First-principles data

Compound; Symmetry; System; measured; Theory; Volume [Å³ per atom]
zirconium diantimonide; Fddd; under biaxial strain of -0.75% in the (100) plane; unstrained ZrSb2 (Pnnm): volume = 24.13 Å³/atom (diffraction); MACE-MPA-0 (machine-learned potential); 22.8
D022 VNi3; -; under 16 GPa; VNi3 (I4/mmm) at ambient pressure: volume = 11.14 Å³/atom (diffraction); MACE-MPA-0 (machine-learned potential); 10.6
ordered MgZr0.5Ti0.5O3; P4/mmm; -; -; DFT-PBE; 12.7
indium; R-3m; -; In (I4/mmm): volume = 26.02 Å³/atom (diffraction); DFT-r2SCAN; 26.9
K2Ag2SeTe; P4mm; +1.6% uniaxial strain along [001]; -; DFT-PBEsol; 27.4
ScIn2AlN4; P3m1; -; -; DFT-r2SCAN; 14.0
ordered GaAs0.5Sb0.5; P-4m2; -; -; PET-OMAD-S (machine-learned potential); 20.7
ordered InCl0.75Br0.25; P4/mmm; under 4.5 GPa; -; PET-MAD-S 1.6 (machine-learned potential); 25.3
HfZr2In; Fm-3m; -; -; PET-OMat-S (machine-learned potential); 22.2
As4PI; P4mm; -; -; rev-vdW-DF2; 24.2
eta2-AlCu; -; under biaxial strain of +0.8% in the (100) plane; unstrained AlCu (C2/m): volume = 14.03 Å³/atom (diffraction); DFT-PBE; 14.3
Na2MgPb; P63/mmc; -; volume = 28.75 Å³/atom (293 K, diffraction); MACE-MPA-0 (machine-learned potential); 29.1
YOH; Fddd; -; -; MACE-MPA-0 (machine-learned potential); 14.2
Sr3CuFe2O6; P4/mmm; -; -; r2SCAN+rVV10; 13.4
VAl2Ge; P4/mmm; -; -; SevenNet-l3i5 (machine-learned potential); 15.0
ordered Cd0.5Zn0.5O; P3m1; -; -; DFT-PBE; 14.5